DFT results

formula  space group  system  experiment  functional  remark  result
AgCu3O2  -  (0001)-oriented film, thickness: approx. 12 Å, indexing: ordered cell, substitution: Se for outermost O  -  HSEsol  -  electron affinity (EA) 3.89 eV
CoFe  P-6m2  (11-20) surface, 6.2 Å film  -  r2SCAN  -  net magnetic moment μ 2.38 μB per atom
Pb2Mg4I11Br  Pm  -  -  PBE+D3(BJ)  -  density 5.170 g/cm³; average nearest-neighbor distance ⟨dNN⟩ 2.990 Å; lattice parameter along the a axis 7.272 Å; b lattice parameter 4.209 Å; lattice parameter c 20.99 Å; cell angle beta (conventional cell) 96.60 deg
HfNiSi2  Pmn21  (100) surface, 5.7 Å film  -  MACE-MPA-0 (machine-learned potential)  -  surface formation energy 1.50 J/m²
BaSnS2(010)  P2_1/c  d_slab = 12.0 Å  -  r2SCAN  -  electron affinity (EA) 1.76 eV
2H-AlP(11-20)  -  d_slab = 9.7 Å  -  WC  doubtful: it includes the strain energy of another functional's geometry  surface formation energy 0.91 J/m²
CdHgSeTe(11-20)  P3m1  d_slab = 6.7 Å  -  PBEsol  -  surface formation energy 0.20 J/m²
MgZnO2  Cm  (010) surface, 8.2 Å film  MgZnO2 (alloy, P63mc): band gap 4.5 eV (film)  LDA  -  theoretical lowest direct bandgap 1.960 eV
MgZn3O4  Pm-3m  -  MgZn3O4 (alloy, P63mc): band gap 3.83 eV (film, optical absorption)  HSE06@PBE  doubtful: the step to a band edge, which was taken from another method's bands, may not hold here  theoretical widest band gap in the vicinity of the Fermi level 2.764 eV; theoretical energy separation between the highest filled and lowest empty states 2.764 eV
HfTiCo2Sb2  R3m  neutral Co-on-Hf antisite, 24-atom cell  -  r2SCAN  -  net spin magnetization integrated over the cell 5 Bohr magnetons; largest local spin magnetic moment μ_spin 2.362 Bohr magnetons
ScInN2  -  (110) film, about 9 Å thick ({100} on the underlying cubic axes)  -  HSEsol  -  theoretical Eg 0.85 eV
Sc2AlN3  Cmc21  -  -  PBEsol  -  lattice parameter along the a axis 10.64 Å; b lattice parameter 6.134 Å; lattice parameter c 4.439 Å; density 3.643 g/cm³; average nearest-neighbor distance ⟨dNN⟩ 1.964 Å; shortest interatomic distance 1.885 Å
GaAlP2  Pmn2_1  neutral phosphorus vacancy (VP) (next to 1 Al and 3 Ga), +1.5% biaxial strain in the (001) plane, 32-atom supercell  -  PBEsol  -  average outward breathing displacement of the defect's nearest neighbours -0.154 Å; max. displacement of host atoms 0.418 Å
Sc2GaAlN4  P3m1  -  -  PBEsol  -  lattice parameter along the a axis 3.319 Å; lattice parameter c 10.50 Å; density 4.022 g/cm³; average nearest-neighbor distance ⟨dNN⟩ 1.975 Å; shortest interatomic distance 1.880 Å
BeFeCoSi  F-43m  (110) surface, 9.4 Å film  -  PBEsol  doubtful  surface formation energy 2.94 J/m²
α-PbO2-type TiO2(100)  -  d_slab = 6.8 Å  TiO2 (phase not stated): electron affinity 4 eV  PBE0  -  electron affinity (EA) 4.43 eV
LaYScAlO6  I-4  -  -  MACE-MPA-0+D3(BJ) (machine-learned potential)  -  volume 11.6 A^3/atom
Fe5PtNi4(110)  P4/mmm  d_slab = 5.4 Å  -  PBEsol  doubtful  electron spin polarization in an energy window around EF -62.44 %
Pd3PtTe4(10-10)  P-3m1  d_slab = 3.6 Å  -  PBEsol  -  surface formation energy 0.45 J/m²
MoP  P-6m2  (11-20) surface, 8.1 Å film  -  PBE  -  vacuum work function 4.54 eV
Ga4PAs2Sb(010)  Cm  d_slab = 4.1 Å  -  PBE  -  electron affinity (EA) 3.75 eV
HInO2(100)  Pmn2_1  d_slab = 16.7 Å  -  PBE+D3  -  electron affinity (EA) 4.90 eV
Ta3Sn  Pm-3n  -  -  WC  doubtful  DOS within ~0.4 eV of EF 0.922 states/eV per atom
InBi  P4/nmm  (100) surface, 9.8 Å film  -  WC  -  vacuum work function 4.05 eV